crystal  symmetry  case  method  remark  computed band-gap energy [eV]  measured
Pb$_4$Se$_3$S  Cm  -  DFT-HSE06  -  1.44  -
chalcopyrite magnesium silicon arsenide  -  at 2 GPa  DFT-PBEsol  -  0.94  MgSiAs2 (I-42d) at ambient pressure: optical gap = 1.83 eV (at an unstated temperature)
Pb6HfO8  Fm-3m  -  DSH+SOC  -  0.68  -
marcasite-type FeSe2  Pnnm  at 8 GPa  DFT-PBEsol  -  0.36  FeSe2 (orthorhombic, Pnnm) at ambient pressure: band gap = 1.0 eV
tungsten tantalum vanadium carbide W$_2$TaVC$_2$  Cm  -  DFT-PBEsol  -  0.00  -
Ga2B4N3P3  C222  on the lattice of Al2B4N3P3  DFT-HSE06  -  1.04  -
Mg4Cd2TeSe5  P1  -1% uniaxial strain along [001]  DFT-r2SCAN  -  2.25  -
Ti$_3$S$_3$Se$_2$Te  P3m1  -  HSEsol+SOC  -  0.00  -
CuPO$_4$  I$\bar{4}$  on the lattice of CuAsO4  r²SCANh  -  1.13  -
sodium tantalum arsenide NaTaAs$_2$  I$\bar{4}$2d  -  HSEsol  -  1.19  -
Ga$_2$Al$_5$P$_4$Sb$_3$  R3m  -  DFT-r2SCAN  -  0.18  -
stannic selenide  R$\bar{3}$m  -  HSE06+D3(BJ)  -  0.96  SnSe2 (P-3m1): optical gap = 1.21 eV (300 K, piezoreflectance)
disodium acetylide  P$\bar{6}$2m  -  MGGAC  -  3.79  -
intermetallic Ag$_5$Zn  Pmmm  -  DFT-HSE06  -  0.00  -
intermetallic MgMnSn  P4/nmm  -  TM  -  0.00  -
wolframite-type nickel tungsten oxide  -  -  HISS  not the ground state  4.51  band gap = 2.97 eV (wolframite)
Ta$_2$TiSi$_2$C$_5$  P3m1  -3% biaxial strain in the (11-20) plane  rMS-RPBEl  -  0.00  -
AgCd2AlO4  I-42m  -  DFT-HSE06  -  1.37  -
scandium gallium aluminum oxide ScGa$_2$AlO$_6$  C2/m  -  DD-r²SCANH  -  4.51  -
NbFePt2  P4/mmm  on the lattice of NbZnPt2  DFT-HSE06  -  0.00  -
intermetallic IrNi  Pmmn  on the lattice of IrRh  DFT-r2SCAN  -  0.00  -
Sr4ZnCdBi4  Cm  +3.6% biaxial strain in the (001) plane  PBE0  doubtful  0.74  -
ZrSiCSn  P3m1  -  DFT-HSE06  -  0.00  -
RaInO6I  P312  on the lattice of RaAlO6I  DFT-HSE06  -  4.63  -